{"compound": "NbIr", "space_group": "P4/mmm", "method": "SevenNet-l3i5 (machine-learned potential)", "lowest optical phonon at the zone centre (negative if imaginary) [cm⁻¹]": 74.46}
{"compound": "TiIrHgAl", "space_group": "No. 216", "method": "SCAN", "density of states within about 0.2 eV of the Fermi level [states/eV per atom]": 0.469, "mean Fermi velocity [10⁵ m/s]": 2.737}
{"compound": "La2Ge2Se", "space_group": "No. 166", "method": "GGA-PBEsol", "lowest optical phonon at the zone centre (negative if imaginary) [cm⁻¹]": 94.33}
{"compound": "In5NP3As", "space_group": "R3m", "method": "r²SCAN", "volume [Å³ per atom]": 24.1}
{"compound": "CdGa2S4", "space_group": "No. 82", "system": "constrained to the CoGa2S4 lattice", "method": "HISS", "calculated smallest direct gap [eV]": 4.093, "experimental value": "unstrained CdGa2S4 (thiogallate, I-4): smallest direct gap = 3.25 eV (300 K, forbidden transition, optical)"}
{"compound": "SnCSi6", "space_group": "No. 25", "method": "r2SCAN+rVV10", "calculated band gap [eV]": 0.00}
{"compound": "Sc2BiGaO", "space_group": "No. 123", "method": "RPA@r2SCAN", "remark": "doubtful: the cell and its end members may not have kept one structure", "energy of mixing from Sc3GaO and Bi3GaO in the Pm-3m structure [meV/atom]": 5.227}
{"compound": "RbFeSe2", "space_group": "No. 15", "system": "(010) biaxial strain, ε = +0.8%", "method": "HSE", "lattice constant a [Å]": 7.702, "lattice constant b [Å]": 12.26, "lattice constant c [Å]": 5.873, "density [g/cm³]": 3.883, "mean distance to the nearest neighbour [Å]": 2.704, "shortest distance from Fe to its first shell of neighbours [Å]": 2.385, "experimental value": "RbFeSe2 (C2/c): a = 7.476, b = 12.1, c = 5.666 Å (295 K, powder X-ray diffraction, on the paper's own axes)"}
{"compound": "GaCl", "space_group": "Cmcm", "system": "+1.6% uniaxial strain along [001]", "method": "optB88-vdW", "remark": "doubtful: the pseudopotential, basis or grid may have caused an error; without LO-TO splitting", "top optical phonon [cm⁻¹]": 307}
{"compound": "Sc2Pb", "space_group": "No. 194", "method": "HSE", "energy of formation [eV per atom]": -0.41}
{"compound": "ZnGeN2", "space_group": "R-3m", "system": "+2% biaxial strain in the (10-10) plane, other dimensions held", "method": "HLE17", "calculated band gap [eV]": 1.20, "experimental value": "ZnGeN2 (Pna21): band gap = 3.4 eV (vapor-liquid-solid grown, photoluminescence)"}
{"compound": "Lu2HfN3", "space_group": "No. 164", "system": "constrained to the Y2HfN3 lattice", "method": "GGA-PBEsol", "calculated band gap [eV]": 0.00}
{"compound": "tetragonal PbTiO3", "space_group": "P4mm", "system": "+4.5% biaxial strain in the (110) plane", "method": "HSE", "calculated smallest direct gap [eV]": 4.008, "energy relative to the unstrained cell [meV/atom]": 25.58, "mean in-plane stress, positive in tension [GPa]": 6.752}
{"compound": "Ta2W3V4", "space_group": "No. 164", "method": "GGA-PBEsol", "calculated band gap [eV]": 0.00}
{"compound": "HfFe5", "space_group": "F-43m", "system": "at 5 GPa", "method": "r²SCAN", "net moment [μB per atom]": 1.94}
{"compound": "InSbO3", "space_group": "No. 160", "method": "DD-PBE0", "calculated smallest direct gap [eV]": 5.668}
{"compound": "SrAl2Po4", "space_group": "No. 97", "method": "GGA-PBEsol", "hole mass (harmonic mean over directions) [m_e]": 0.163}
{"compound": "Ti4C2SnP", "space_group": "No. 187", "method": "SCAN", "calculated band gap [eV]": 0.00}
{"compound": "Ca3BeN2O", "space_group": "P4/mmm", "method": "HSE", "volume [Å³ per atom]": 14.2}
{"compound": "Ag2ZnGeS3Te", "space_group": "Cm", "system": "on the lattice of Ag2ZnSnS3Te", "method": "GGA-PBEsol", "remark": "without LO-TO splitting", "top optical phonon [cm⁻¹]": 323}
{"compound": "Cd3Sn3Se5Te", "space_group": "P3m1", "system": "on the lattice of Cd3Zn3Se5Te", "method": "optB88-vdW", "calculated band gap [eV]": 0.00}
{"compound": "BeMgZn2S4", "space_group": "No. 111", "system": "(100) biaxial strain, ε = -1%", "method": "AM05", "energy relative to the unstrained cell [meV/atom]": 1.344, "mean in-plane stress, positive in tension [GPa]": -0.972}
{"compound": "Cu2GaAlO4", "space_group": "No. 82", "method": "SevenNet-0 (machine-learned potential)", "highest zone-centre vibration of the computed cell [cm⁻¹]": 679.5}
{"compound": "ScPd2Si2", "space_group": "No. 139", "method": "SevenNet-l3i5 (machine-learned potential)", "energy of formation [eV per atom]": -0.82}